First-principles data

Q: What does PET-OMat-S (machine-learned potential) give for Ba2Ni2Pd2Sb3 (space group I-4m2)?
A: The volume is 24.8 Å³/atom.

Q: What does MACE-MPA-0 (machine-learned potential) give for PdNi2B (space group Cmcm) (-0.5% biaxial strain in the (001) plane)?
A: The volume is 10.6 Å³/atom.

Q: What does r2SCAN+D3(BJ)-ATM give for C4H10N2O4 (space group Pccn)?
A: The computed band gap is 5.66 eV.

Q: What does r²SCAN give for Ta3Cr2Mo4 (space group P-3m1)?
A: The volume is 15.4 Å³/atom.

Task: estimate the GGA-PBEsol result for orthorhombic In2Te3 (space group Fddd, #70).
Answer: volume 31.3 Å³/atom
In experiments on In2Te3 (F-43m), the volume is 35.18 Å³/atom (diffraction).

Q: What does optB86b-vdW give for tetragonal Al2GaIn2P5 (space group I-4m2, #119) (remark: doubtful: it includes the strain energy of another functional's geometry)?
A: The formation energy is -0.41 eV/atom.

Task: estimate the LDA result for monoclinic CaCd2S3 (space group C2/m, #12) (keeping the CaMg2S3 lattice).
Answer: mean electron effective mass 0.42 m_e

Q: What does GGA-PBEsol give for orthorhombic MgSe3Sn2 (space group Immm, #71)?
A: The volume is 24.7 Å³/atom.

Task: estimate the GGA-PBEsol result for hexagonal CHfMn (space group P-62m, #189).
Answer: volume 10.9 Å³/atom

Q: What does LDA give for ψ-Au3In2?
A: The formation energy is -0.21 eV/atom.

Q: What does PBEsol+D3 give for MgHg2Zn3Te6 (space group Pmm2) (at 1 GPa)?
A: The hole mass (harmonic mean over directions) is 0.176 m_e.

Q: What does HISS give for tetragonal ordered MnSn0.5Ge0.5 (space group I4mm, #107) (remark: doubtful: the run may have ended in a false, metastable or unconverged electronic or spin state)?
A: The volume is 14.8 Å³/atom.